Within HSE, ordered Sc₀.₅In₀.₅N (space group P3m1) is found to have a computed bandgap energy of 2.53 eV.

In₂BP₂As (space group I4̄m2) was studied in GGA-PBEsol, where its θD from elastic constants equals 307.7 K.

Within revPBE, hcp Ag (uniaxial strain ε = +3% along [11̄00]) is found to have an electronic density of states near the Fermi level (within about 0.2 eV) of 0.288 states/eV per atom, a mean magnitude of the group velocity on the Fermi surface of 13.40 10⁵ m/s, an unscreened plasma energy averaged over polarisation directions of 8.900 eV, a ρ × λ (directional average) of 8.716 10⁻¹⁶ Ω m² and a tension-positive uniaxial stress of 2.476 GPa. Experiment gives unstrained Ag (Fm-3m) a plasma energy of 9.17 eV (Drude fit to measured dielectric function).

Within GGA-PBEsol, CuAu-ordered Ga₀.₅Al₀.₅As (space group P4̄m2) ((110) in-plane biaxial strain of -1.2%) (remark: without LO-TO splitting) is found to have an ω_max(Γ) of 371 cm^-1.

ordered Sc₀.₅Al₀.₅N (space group P3m1) was studied in PW91+SOC (remark: doubtful), where its effective mass of electrons equals 0.79 m_e.

cubic K₃Bi (space group Fm3̄m) was studied in r²SCAN, where its effective mass of electrons equals 0.10 m_e.

Within SevenNet-l3i5 (machine-learned potential), NaInF₂ (space group R3̄m) is found to have an elastic stiffness coefficient c44 of 7.43 GPa, a Voigt-Reuss-Hill Poisson ratio ν_VRH of 0.325, a polycrystalline longitudinal sound velocity of 3.223 km s⁻¹, a speed of sound (shear waves, polycrystal) of 1.640 km s⁻¹ and a θD from elastic constants of 214.3 K.

Within DFT-LDA, PtCu3 (space group Pm-3m) (+2.4% uniaxial strain along [001], other dimensions held) is found to have an electronic density of states near the Fermi level (within about 0.2 eV) of 0.452 states/eV per atom, a mean magnitude of the group velocity on the Fermi surface of 5.105 10⁵ m/s and an energy relative to the unstrained structure of 4.109 meV atom⁻¹.

MgCN₂ (space group C2/m) was studied in PET-OMAD-S (machine-learned potential), where its maximum phonon frequency at Γ (simulation cell) equals 2123 cm^-1.

Within PBEsol on HSE06 bands + spin-orbit coupling, InP (at a pressure of 3 GPa) is found to have an electron mobility (directional average, 300 K) of 3306 cm²/Vs and a μp at room temperature (isotropic average) of 190.0 cm²/Vs. As measured, InP (F-43m) at ambient pressure has an electron mobility of 5400 cm²/(V s) (300 K, handbook's upper value for pure samples) and a hole mobility of 150 cm²/(V s) (295 K).

Within GGA-PBEsol, Al2PAs (space group P3m1) (remark: without LO-TO splitting) is found to have an ω_max(Γ) of 412 cm^-1.

Within PET-OMat-S (machine-learned potential), GaAl3Sb4 (space group I-42m) is found to have an average lattice thermal conductivity at room temperature of 27.15 W m-1 K-1, a κ_lat ⊥ c at room temperature of 27.59 W m-1 K-1, a lattice thermal conductivity in the c direction at room temperature of 26.26 W m-1 K-1 and an orientation-averaged phonon thermal conductivity at room temperature for isotopically pure material of 27.58 W m-1 K-1.

NaNCO (space group R3m) ((0001) in-plane biaxial strain of +2%) was studied in r²SCAN, where its unit-cell parameter a equals 3.632 Å, its c-axis lattice parameter equals 14.93 Å, its theoretical density equals 1.898 g/cm3, its average distance from each atom to its closest neighbor equals 1.509 Å, its smallest first-neighbour distance of nitrogen equals 1.187 Å and its maximum first-shell N–neighbour separation r_max equals 1.187 Å. Experimentally, unstrained NaNCO (F5_1 type, R3m) has a density of 1.937 g/cm³. Experimentally, unstrained NaNCO (R3m) has a = 3.576, c = 15.1 Å.

Within GGA-PBEsol, AuBaAs (space group P6̄m2) is found to have an atomic volume of 26.6 A^3/atom.

Within LDA (VWN), Pd is found to have an electronic density of states near the Fermi level (within about 0.4 eV) of 1.761 states/eV per atom.

CaIrSi3 (space group I4mm) (on the lattice of LaIrSi3) was studied in GGA-PBEsol, where its ρ × λ parallel to the c axis equals 12.84 10⁻¹⁶ Ω m².

Within GGA-PBEsol, wurtzite CdS (space group P6₃mc) (at a pressure of 1 GPa) is found to have a relative volume change of -1.506 %.

Mo2RhCu (space group P4mm) was studied in GGA-PBEsol, where its atomic volume equals 14.0 A^3/atom.

InSb (at a pressure of 8 GPa) was studied in GGA-PBEsol, where its VRH shear modulus G equals 19.69 GPa, its Hill Young's modulus EH equals 54.52 GPa, its elastic stiffness coefficient c11 equals 94.55 GPa, its elastic stiffness coefficient c12 equals 70.57 GPa and its elastic stiffness coefficient c44 equals 27.46 GPa. In experiments on InSb (F-43m) at ambient pressure, the shear modulus is 22.1 GPa (isotropic average of measured elastic constants). In experiments on InSb (ZnS type, F-43m) at ambient pressure, the C44 is 30.2 GPa (single crystal, adiabatic). In experiments on InSb (cubic, F-43m) at ambient pressure, the C12 is 36.5 GPa. In experiments on InSb (zincblende, F-43m) at ambient pressure, the Young's modulus is 61.9 GPa (isotropic polycrystal average) and the C11 is 68.47 GPa (298 K).

ordered LaAs₀.₇₅P₀.₂₅ (space group Pm3̄m) was studied in DFT-LDA, where its VRH shear modulus G equals 44.63 GPa, its Hill Young's modulus EH equals 112.2 GPa, its maximum phonon frequency at Γ (simulation cell) equals 184.6 cm^-1, its alloy formation enthalpy from the Fm3̄m parent compounds LaP and LaAs equals 5.376 meV atom⁻¹, its Voigt-Reuss-Hill Poisson ratio ν_VRH equals 0.258 and its polycrystalline longitudinal sound velocity equals 4.724 km s⁻¹.

Within GGA-PBE, cubic BaF₂ (+3% [110] uniaxial strain, lateral dimensions fixed) is found to have a computed minimum vertical band gap of 6.646 eV. Experimentally, unstrained BaF2 (Fm-3m) has a smallest direct gap of 11.0 eV (far-UV reflectance).

Ba₃PbSe₄ (space group Pm3̄m) was studied in PET-OMAD-S (machine-learned potential), where its bulk elastic modulus equals 40 GPa.

Within PW91, rutile HfO₂ is found to have a direction-averaged hole mass mh (harmonic mean) of 1.905 m_e.

Sr3CaS4 (space group Pm-3m) was studied in GGA-PBEsol, where its average lattice thermal conductivity at room temperature equals 9.190 W m-1 K-1 and its orientation-averaged phonon thermal conductivity at room temperature for isotopically pure material equals 9.279 W m-1 K-1.